How well do first-principles methods describe hexagonal AgNiO2 (P63/mmc)?

Lattice constant a: expt.: 2.939 Å (300 K, neutron powder diffraction); 2.937 Å (powder) | calculated: PBEsol 2.899 Å; PBE 2.962 Å; r2SCAN 2.924 Å
Lattice constant c: expt.: 12.237 Å (powder) | calculated: PBE 12.32 Å; PBEsol 12.16 Å; r2SCAN 12.22 Å